ordered ZnS0.75Se0.25 (P3m1) by DFT-LDA -> hole mass (harmonic mean over directions) 0.356 m_e
SnGeSi4 (C222_1) by PBE0 -> calculated band gap 1.60 eV
W3MoO12 (Pmm2), -0.75% biaxial strain in the (100) plane by DFT (PBEsol) (remark: doubtful) -> electron effective mass 0.23 electron masses
ordered Mg0.5Hg0.5Se5 (C2/m) by DFT (PBEsol) -> mean distance from the Se site to its first shell of neighbours 2.680 Å
Mg5ZnS6 (Cmmm) by DFT (PBEsol) -> formation energy -1.33 eV per atom
MgZnSi2O6 (R3), at 6 GPa by HSE06@PBE -> calculated band gap 7.01 eV
ScLaAl2O6 (P-3m1) by r2SCAN meta-GGA (remark: without LO-TO splitting) -> highest zone-center phonon 865 cm⁻¹
FeCo2NiB2 (Cm) by DFT (PBEsol) -> magnetic moment 0.67 μB per atom
perovskite barium stannate by HSE06@PBE -> calculated smallest direct gap 2.509 eV; vs experiment: smallest direct gap 3.5 eV (cubic perovskite, approximate)
ordered Sr0.5Ca0.5TaO3 (Imm2) by r2SCAN meta-GGA -> volume 12.8 Å³ per atom
SiO2 (P6222) by DFT (PBEsol) -> lowest optical phonon at the zone centre (negative if imaginary) -65.11 cm⁻¹, mean electronic relative permittivity 2.370; vs experiment: SiO2 (amorphous): electronic permittivity 2.25
ordered Ba0.5Sr0.5HfO3 (P4/mmm), under biaxial strain of +2% in the (100) plane, other dimensions fixed by GLLB-SC -> electron effective mass 0.58 electron masses
ordered LiTa0.5Nb0.5O3 (C2) by DFT (PBEsol) -> shortest distance from Li to its first shell of neighbours 2.050 Å, longest distance from Li to its first shell of neighbours 2.087 Å
ordered In0.4Ga0.2Al0.4N (R3m) by DFT (PBE) -> formation energy -0.51 eV per atom
ZrSe2 (zirconium diselenide) (Fm-3m) by WC (remark: doubtful) -> density of states within about 0.2 eV of the Fermi level 0.491 states/eV per atom
MgAl2HfO6 (R32) by HSE06 hybrid DFT -> calculated smallest direct gap 5.446 eV
SnTe2 (tin ditelluride) (Fd-3m) by DFT (PBEsol) -> volume 30.4 Å³ per atom
Pt3NiGeSi3 (Pm), under 5 GPa by revPBE -> density of states within about 0.2 eV of the Fermi level 0.268 states/eV per atom
K3Mo2O7I (P6_3/mmc) by PET-OMat-S (machine-learned potential) (remark: without LO-TO splitting) -> highest zone-center phonon 883 cm⁻¹
ordered Ba0.5Sr0.5ZrO3 (Amm2), under +3.38% shear between [100] and [010] by DFT (PBEsol) (remark: doubtful) -> hole mass (harmonic mean over directions) 1.284 m_e
WMo3Se6Te2 (P3m1) by rev-vdW-DF2 -> lattice constant a 3.359 Å, lattice constant c 26.60 Å, density 7.673 g/cm³, mean distance to the nearest neighbour 2.576 Å, shortest distance from Se to its first shell of neighbours 2.541 Å, longest distance from Se to its first shell of neighbours 2.558 Å
NiPd (R-3m), constrained to the NiFe lattice by LAK -> magnetic moment 0.52 μB per atom
W6Ag (Fmmm), -0.8% (100) biaxial strain by DFT (PBE) -> density of states within about 0.2 eV of the Fermi level 0.520 states/eV per atom, mean in-plane stress, positive in tension -3.132 GPa
TaZrC2 (P4/mmm) by DFT (PBE) -> resistivity times mean free path, ρλ (mean over directions) 10.13 10⁻¹⁶ Ω m², resistivity times mean free path, ρλ (in the basal plane) 10.43 10⁻¹⁶ Ω m², resistivity times mean free path, ρλ (along c) 9.564 10⁻¹⁶ Ω m², Poisson's ratio (Hill average) 0.203, longitudinal speed of sound in a polycrystal 7.272 km/s, transverse speed of sound in a polycrystal 4.437 km/s
rock salt aluminum arsenide by RPBE -> density of states within about 0.2 eV of the Fermi level 0.426 states/eV per atom, mean Fermi velocity 7.303 10⁵ m/s
ScInGaN3 (P3m1), -2.4% biaxial strain in the (10-10) plane by AM05 -> electron effective mass 0.40 electron masses
YNbO4 (yttrium niobate) (P-4m2) by DFT (PBE) -> volume 11.6 Å³ per atom; vs experiment: YNbO4 (C2/c): volume 12.36 Å³/atom (diffraction)
ZrO2 (P42/nmc), -0.8% biaxial strain in the (001) plane by LAK -> volume 11.5 Å³ per atom; vs experiment: unstrained ZrO2 (P42/nmc): volume 11.16 Å³/atom (diffraction)
rock salt hafnium carbide, uniaxial ε_[001] = +2%, ε⊥ = 0 by TPSS -> density of states within about 0.2 eV of the Fermi level 0.142 states/eV per atom, energy relative to the unstrained cell 7.475 meV/atom, uniaxial stress, positive in tension 9.547 GPa
Mn2AlC2 (Cmmm) by DFT (PBE) -> magnetic moment 0.21 μB per atom
AlInN2 (Cm), +1.5% biaxial strain in the (001) plane, other dimensions held by DFT (PBEsol) (remark: without LO-TO splitting) -> highest zone-center phonon 674 cm⁻¹
ferroelectric LiTaO3 (R3c), started as R3c by r2SCAN meta-GGA (remark: doubtful: it includes the strain energy of another functional's geometry) -> energy relative to the C2/c structure -67.03 meV/atom